We ran HSE06 on ZrHf2N (space group Cmmm, No. 65) and found that its density of states within about 0.2 eV of the Fermi level is 0.311 states/eV per atom, its mean Fermi velocity is 5.147 10⁵ m/s, its shear modulus (Hill average) is 81.42 GPa, its Young's modulus (Hill average) is 205.9 GPa, its Poisson's ratio (Hill average) is 0.264 and its longitudinal speed of sound in a polycrystal is 4.845 km/s.
When NaAgGa2S4 (space group I-42m) is calculated with r2SCAN, the volume is 22.1 Å³ per atom.
We ran AM05 on RbICl6 (space group R-3m, No. 166) and found that its formation energy is -0.75 eV per atom.
We ran HSE06 on BiLu5Te4 (space group Immm, No. 71) (on the lattice of Lu5BiSe4) and found that its calculated band gap is 0.00 eV.
When In2Pu (space group Cmmm, No. 65) (+1.5% biaxial strain in the (100) plane) is calculated with HSEsol (remark: not the ground state), the density of states within about 0.4 eV of the Fermi level is 0.433 states/eV per atom.
When FeAg8 (space group I4/mmm, No. 139) is calculated with EAM (force field) (remark: not the ground state; without LO-TO splitting), the highest zone-center phonon is 186 cm⁻¹.
When Cu2BaSe4 (space group I41/a, No. 88) is calculated with MACE-MPA-0 (machine-learned potential), the elastic constant C44 is 8.61 GPa, the Poisson's ratio (Hill average) is 0.382, the longitudinal speed of sound in a polycrystal is 3.207 km/s, the transverse speed of sound in a polycrystal is 1.402 km/s and the elastic Debye temperature is 156.7 K.
When Ag3Ca3AsP2 (space group P-6, No. 174) is calculated with WC (remark: doubtful: it includes the strain energy of another functional's geometry), the formation energy is -0.81 eV per atom.
When Al6Ni4RhIr (space group I4mm, No. 107) is calculated with PET-OMat-S (machine-learned potential), the formation energy is -0.75 eV per atom.
We ran PET-OMat-S (machine-learned potential) on HgCaGe (space group P63/mmc, No. 194) and found that its volume is 24.6 Å³ per atom.
We ran r2SCAN on LiCo2IO6 (space group R3) and found that its calculated band gap is 0.72 eV.
We ran HSE06 on CdNaAsO4 (space group I-4, No. 82) (on the lattice of NaZnAsO4) and found that its electron effective mass is 0.43 electron masses.
We ran MACE-MPA-0 (machine-learned potential) on InCuAg4 (space group F-43m, No. 216) and found that its lowest optical phonon at the zone centre (negative if imaginary) is -59.35 cm⁻¹.
When BTe3O3F15 (space group P63/m, No. 176) (+3% biaxial strain in the (0001) plane) is calculated with rVV10, the volume is 15.3 Å³ per atom. When unstrained BTe3O3F15 (P63/m) is measured, the volume is 15.40 Å³/atom (diffraction).
When alpha-N (space group Pa-3) is calculated with LDA, the volume is 15.1 Å³ per atom.
We ran DD-RSH-CAM on BaCaAsH (space group P63mc) and found that its calculated band gap is 2.68 eV.
We ran PBEsol on GaIr2U2 (space group P4/mbm, No. 127) and found that its volume is 19.1 Å³ per atom.
When CClN (space group I4mm, No. 107) is calculated with SevenNet-0+D3(BJ) (machine-learned potential), the elastic constant C11 is 2.76 GPa, the elastic constant C12 is 5.95 GPa, the elastic constant C13 is -3.52 GPa, the elastic constant C33 is 59.03 GPa and the elastic constant C44 is -1.66 GPa.
When Al4V2Y (space group I4/mmm, No. 139) is calculated with r2SCAN, the density is 4.242 g/cm³, the mean distance to the nearest neighbour is 2.659 Å, the lattice constant a is 6.720 Å, the lattice constant c is 5.180 Å and the mean distance from the V site to its 10 nearest neighbours is 2.721 Å.
We ran SCAN on BiScO4 (space group Cmmm, No. 65) and found that its electron effective mass is 0.24 electron masses.
When NaCl-type sodium hydride is calculated with PET-OMat-S (machine-learned potential), the shear modulus (Hill average) is 17.52 GPa, the Young's modulus (Hill average) is 43.18 GPa, the elastic constant C11 is 47.73 GPa, the elastic constant C12 is 16.42 GPa, the elastic constant C44 is 18.89 GPa and the Poisson's ratio (Hill average) is 0.232.
We ran r2SCAN+rVV10 on Ni2Mo5 (space group C2/m, No. 12) (at 9 GPa) and found that its density of states within about 0.2 eV of the Fermi level is 0.755 states/eV per atom.
When In5GeS4 (space group I4/m, No. 87) (on the lattice of Sc5GeS4) is calculated with PBEsol, the reflectance at 589 nm is 31.91 %, the refractive index at 589 nm is 2.533, the extinction coefficient at 589 nm is 1.549, the refractive index at 193 nm is 1.213 and the extinction coefficient at 193 nm is 2.440.
We ran PBEsol on Sc2GeSe4 (space group C2/m, No. 12) and found that its calculated smallest direct gap is 0.843 eV.
When AgY2 (space group P-62m, No. 189) (at 1 GPa) is calculated with PET-OMAD-S (machine-learned potential), the volume is 25.9 Å³ per atom.
When Cr3C2 (space group Pnma) (at 1.5 GPa) is calculated with MACE-MPA-0 (machine-learned potential), the volume is 8.5 Å³ per atom. Measurements on Cr3C2 (Pnma) at ambient pressure find a volume of 8.98 Å³/atom (diffraction).
When Ni5Pt4Ru2Fe2 (space group Cm, No. 8) is calculated with PET-OMat-S (machine-learned potential), the formation energy is -0.01 eV per atom.
We ran vdW-DF-cx on CdGeMg2O4 (space group Pmm2, No. 25) (on the lattice of CdSnMg2O4) (remark: doubtful: it relaxed to a cell whose proportions differ from the given one's by over 8%) and found that its calculated band gap is 0.56 eV.
When ordered CrTeCl0.5I0.5 (space group Pmm2, No. 25) is calculated with PBEsol+DMFT, the largest lasting moment of a d shell in the paramagnet is 3.531 μB and the largest instantaneous moment of a d shell is 3.713 μB.
When Ni7Fe2Mn5 (space group P4/mmm, No. 123) (+3.6% biaxial strain in the (001) plane) is calculated with HSE06, the calculated band gap is 0.00 eV.
When Pt2Fe (space group I41/amd, No. 141) (spins ferromagnetic) is calculated with r2SCAN, the volume is 14.4 Å³ per atom.
We ran MACE-MPA-0 (machine-learned potential) on ordered Ba0.5Sr0.5PO3 (space group Cm, No. 8) and found that its lowest optical phonon at the zone centre (negative if imaginary) is -115.3 cm⁻¹.